1. monoclinic Y6CuSe3S2 (C2/m, monoclinic): r²SCAN Y 4d orbital occupancy per atom 2.2, Cu 3d orbital occupancy per atom 9.6, band center ε_3d − EF of occupied Cu states -3.48 eV, Se 4p orbital occupancy per atom 4.6, band center ε_4p − EF of occupied Se states -4.81 eV, S 3p orbital occupancy per atom 4.7
2. triclinic C12H9Cl4NO (P-1, triclinic): r2SCAN+rVV10 N quadrupolar coupling magnitude 3.62 MHz, highest ν_NQR(N) 3.03 MHz
3. Hf2NbCu (P4/mmm): r²SCAN reflectance at 450 nm 49 %, reflectance at 550 nm 54 %, reflectance at 633 nm 56 %, reflectance at 650 nm 57 %
4. tetragonal BST 50/50 (P4/mmm, tetragonal): r²SCAN electron effective mass in the ab plane 0.71 m0, electron effective mass along c 0.71 m0
5. tetragonal ScCu5Al2 (P4/mmm, tetragonal): r²SCAN bulk modulus 127 GPa
6. tetragonal Mg8CuZn4 (I4/m, tetragonal): r²SCAN 400–700 nm absorption cross section per volume of a sphere in water in the small-particle limit 5.9 μm²/μm³, 700–1350 nm absorption cross section per volume of a sphere in water in the small-particle limit 1.1 μm²/μm³
7. orthorhombic La3Mg4Pt4 (Immm, orthorhombic): r²SCAN interband ε2 at 0.5 eV 83, interband ε2 at 0.75 eV 60, interband ε2 at 1 eV 38, interband ε2 at 1.25 eV 31, interband ε2 at 1.5 eV 24, interband ε2 at 2 eV 14
8. monoclinic TlCuPuBr5 (C2/c, monoclinic): r2SCAN+U Pu 5f orbital occupancy per atom 5.3, barycentre of the filled part of the Pu 5f band referenced to the valence band edge Ev -1.39 eV, Br 4p orbital occupancy per atom 5.4, barycentre of the filled part of the Br 4p band referenced to the valence band edge Ev -3.09 eV
9. tetragonal lanthanum orthovanadate (P4/nbm, tetragonal): r²SCAN bulk modulus 131 GPa; vs measured: LaVO4 (P21/c): bulk modulus = 106 GPa (equation of state)
10. monoclinic TlFe(PO4)2 (C2/m, monoclinic): r2SCAN+U electron effective mass at 11° from c* 0.95 m0, conduction-band effective mass at 11° from the a axis 2.8 m0, b-axis electron effective mass 4.3 m0
11. rhombohedral Hf4MoC3N2 (R-3m, rhombohedral): r²SCAN CIE L* 70, a* (CIELAB colour) 15, b* coordinate in CIELAB colour space 11, CIE 1976 a,b chroma 18
12. orthorhombic ZrTiC (Pmmn, orthorhombic): r²SCAN 44 component of the elastic stiffness tensor in Voigt notation 84.5 GPa, 55 component of the elastic stiffness tensor in Voigt notation 64.4 GPa, 66 component of the elastic stiffness tensor in Voigt notation 108 GPa
13. C32H28Ag2F2N2O4 (P-1): r2SCAN+rVV10 average Ag Bader charge 0.64 e, average C Bader charge 0.19 e, average O Bader charge -1.23 e, average N Bader charge -1.25 e, average H Bader charge 0.05 e, average F Bader charge -0.70 e
14. tetragonal YAg2Ge2 (I4/mmm, tetragonal): r²SCAN DOS at EF 0.20 per eV per atom
15. tetragonal FeRh4In3 (P4/mmm, tetragonal): r²SCAN shortest Fe–Rh bond length 2.61 angstrom, shortest Rh–In bond length 2.76 angstrom
16. monoclinic Cu7Mn11O24 (C2/m, monoclinic): r2SCAN+U shortest Mn–O bond length 1.89 angstrom, shortest Cu–O bond length 1.99 angstrom